DFT results

Crystal; Symmetry; Case; Functional; Remark; Result; observed
Cd4HgTe5; Imm2; +1.5% uniaxial strain along [100]; PBEsol; -; cell volume per atom 34 Å³/atom; -
trigonal Sn4C3Ge; P3m1; -; r2SCAN; doubtful: it includes the strain energy of another functional's geometry; formation energy 0.7 eV atom⁻¹; -
hexagonal HgGeS2; P-6m2; -; PET-OMAD-S (machine-learned potential); doubtful: it includes the strain energy of another functional's geometry; formation energy 0.0 eV atom⁻¹; -
trigonal Mo3ReS6Se2; P3m1; -; PBE+D3(BJ); -; cell volume per atom 18 Å³/atom; -
hcp Au; P63/mmc; started as hcp; PBEsol; -; "calculated density 19.24 g/cc; avg. NN distance rNN 2.859 angstrom; cell parameter a 2.859 angstrom; c 4.802 angstrom; min. NN distance for Au 2.859 angstrom"; "a = 2.9, c = 4.88 Å (diffraction); Au (fc cubic, Fm-3m): density 19.3 g/cm³ (293 K)"
Sn3GeS8; -; sheet, +3% uniaxial strain along a shortest lattice vector; r2SCAN; -; electron affinity χ 5.6 eV; -
tetragonal Li2CoNiO4 (lithium cobalt nickel oxide); I-4m2; -; PBEsol; -; calculated band-gap energy 0.0 eV; -
hexagonal Na3P; P63/mmc; on the lattice of Na3As; PW91; -; softest optical mode frequency at q = 0 (negative if unstable) -87.60 cm-1; -
orthorhombic HfGeS4; Cmmm; under 1 GPa pressure; PBE; -; "cell parameter a 8.290 angstrom; unit-cell parameter b 8.500 angstrom; c 3.603 angstrom; calculated density 4.962 g/cc; avg. NN distance rNN 2.436 angstrom; avg. NN distance at the Ge site (6 neighbors) 2.438 angstrom"; -
orthorhombic hafnium silicate; Fmmm; -; PBE0@PBE; -; calculated Eg (direct) 6.690 eV; -
anti-Ruddlesden-Popper Ca4Sb2O; I4/mmm; -; PET-OMAD-S (machine-learned potential); -; softest optical mode frequency at q = 0 (negative if unstable) 75.68 cm-1; -
tetragonal dimanganese antimonide; P4/nmm; magnetic moments reversed on every other (110) plane; PBE; -; "N(E) within ~0.2 eV of EF 0.681 states/eV per atom; spin polarization near EF 18.79 %; maximum local spin moment 3.711 μ_B"; Mn2Sb (Cu2Sb type, P4/nmm): ordered moment 2.1 μB (for Mn, Mn1 site, antiparallel to Mn2)
orthorhombic KTlCrO3 (potassium thallium chromium oxide); Cmcm; -; r2SCAN; -; calculated gap between occupied and unoccupied bands at the sampled k-points (may overestimate the band gap, reported as 0 below 0.1 eV) 0.28 eV; -
orthorhombic AgMnO2 (silver manganese oxide); Cmcm; -; PBEsol; -; maximum first-shell Ag–neighbour separation r_max 2.080 angstrom; -
hexagonal Ti3Co3GeSi2; P-62m; under 12 GPa pressure; LDA; -; N(E) within ~0.2 eV of EF 0.703 states/eV per atom; -
ZrSSe; -; freestanding sheet, ε_biax = +0.5% in plane; SevenNet-0 (machine-learned potential); -; softest optical mode frequency at q = 0 (negative if unstable) 116.7 cm-1; -
hexagonal Sc2LuAlO6 (scandium lutetium aluminum oxide); P-6m2; under 16 GPa pressure; LDA; -; "cell parameter a 3.326 angstrom; c 11.24 angstrom; calculated density 5.981 g/cc; avg. NN distance rNN 1.946 angstrom; avg. NN distance at the Lu site (5 neighbors) 2.001 angstrom"; -
rhombohedral Ge5SiC2; R3m; biaxial ε∥ = +2%, (0001) plane; AM05; -; "N(E) within ~0.2 eV of EF 0.059 states/eV per atom; E(ε) − E(0) 7.605 meV/atom; average of the two in-plane principal stresses (tension taken as positive) 3.578 GPa"; -
cubic cesium tin bromide; Pm-3m; -; PBEsol; -; "cell parameter a 5.753 angstrom; calculated density 4.285 g/cc; avg. NN distance rNN 3.115 angstrom; min. Br–1NN distance 2.876 angstrom; maximum first-shell Br–neighbour separation r_max 2.876 angstrom"; a = 5.803 Å (cubic perovskite, 300 K, powder XRD)
A15 Ti3Au; -; biaxial ε∥ = -1%, (001) plane; r2SCAN; -; "N(E) within ~0.2 eV of EF 0.881 states/eV per atom; E(ε) − E(0) 3.710 meV/atom; average of the two in-plane principal stresses (tension taken as positive) -3.178 GPa"; -
tetragonal PbAlAsSe; P4/mmm; -; PBEsol; -; formation energy -0.2 eV atom⁻¹; -
CaI2; Pnnm; +0.8% uniaxial strain along [010]; PBEsol; -; "E(ε) − E(0) 0.128 meV/atom; uniaxial tensile stress (negative in compression) 0.129 GPa"; -
tetragonal K2NiO2 (potassium nickel oxide); I4/mmm; -; PBE; -; maximum local spin moment 1.146 μ_B; -
monoclinic BiSbSeTe2; P2_1/m; -; HSE06+D3(BJ); -; calculated band-gap energy 0.4 eV; -
Al8P2As3Sb3; P3m1; +1.2% uniaxial strain along [0001]; HSE06@PBE; -; calculated band-gap energy 0.9 eV; -
In5P4As; R3m; -; LDA; -; "cell parameter a 4.154 angstrom; c 50.83 angstrom; calculated density 5.070 g/cc; avg. NN distance rNN 2.532 angstrom"; -
orthorhombic Ti4Si3Ge; Fmmm; -; MACE-MPA-0 (machine-learned potential); -; bulk modulus B0 119 GPa; -
orthorhombic CdZnF4 (cadmium zinc fluoride); Cmmm; -; mBJ; -; calculated band-gap energy 6.1 eV; -
orthorhombic SnPbSeTe; Pmn2_1; -; B3LYP; -; calculated Eg (direct) 1.563 eV; -
orthorhombic Hf2ZrTiO8 (hafnium zirconium titanium oxide); Amm2; -; PBEsol; -; formation energy -3.4 eV atom⁻¹; -
rhombohedral CdZn5S6 (cadmium zinc sulfide); R3m; uniaxial strain ε = +2% along [0001]; PBEsol; -; cell volume per atom 20 Å³/atom; -
SrYPd4C4; F222; -; PBEsol; -; "calculated density 7.532 g/cc; avg. NN distance rNN 2.161 angstrom; cell parameter a 6.649 angstrom; unit-cell parameter b 9.217 angstrom; c 9.358 angstrom; avg. NN distance at the Pd site (4 neighbors) 2.130 angstrom"; -